First-principles data

Cd2 I1 Sb3 (C2/c, No. 15)
functional: r²SCAN+rVV10
volume: 32.9 Å³ per atom

Ho1 Ir1 Sn1 (P-62m, No. 189)
functional: r2SCAN
volume: 20.7 Å³ per atom

K3WO5 (C2/c)
functional: r²SCAN+U
volume: 18.3 Å³ per atom

SiS2-type BeBr2
functional: HSE06+D3
volume: 25.9 Å³ per atom
experiment: volume 26.77 Å³/atom (diffraction)

Ac3 B1 Se6 (Cmc21, No. 36)
functional: r2SCAN
volume: 30.7 Å³ per atom

Cs1 Se2 Te1 Th2 (P-3m1, No. 164)
functional: r2SCAN
volume: 33.6 Å³ per atom

As10 Cs3 Ga13 (R-3, No. 148)
functional: r2SCAN
volume: 24.6 Å³ per atom

Mg1 Se1 Te1 Zn1 (R3m, No. 160)
functional: HSE06
volume: 27.8 Å³ per atom

Au1 B1 Ni3 Pt6 (Cmcm, No. 63)
functional: r2SCAN
volume: 13.9 Å³ per atom

As4 La5 Se1 (Immm, No. 71)
functional: r²SCAN+rVV10
volume: 29.1 Å³ per atom

Cd3 Ga2 O12 Te2 (I41/acd, No. 142)
functional: r2SCAN
volume: 12.7 Å³ per atom

O1 Re1 Tc3 (P-3m1, No. 164)
functional: r2SCAN
volume: 13.5 Å³ per atom

C4 U1 Zr3 (Cmmm, No. 65)
functional: r2SCAN
volume: 13.7 Å³ per atom

Mg1 O6 Pt3 (Cmmm, No. 65)
functional: r2SCAN
volume: 11.2 Å³ per atom

Al1 Au2 Sc1 (Fm-3m, No. 225)
functional: LDA
volume: 16.8 Å³ per atom

Ge6 Ir1 Nb1 O24 Zn8 (P-1, No. 2)
functional: r²SCANh
volume: 9.5 Å³ per atom